Experimentally, Si (Fd-3m) has a volume of 20.02 Å³/atom (diffraction). We ran DFT-PBEsol on diamond cubic Si (Fd-3m) and found that its cell volume per atom is 20.1 A^3/atom.
We ran DFT-PBE on Ti3NbAl2C2 (P3m1) and found that its lattice parameter a is 3.071 angstrom and its cell parameter along the c axis is 13.84 angstrom.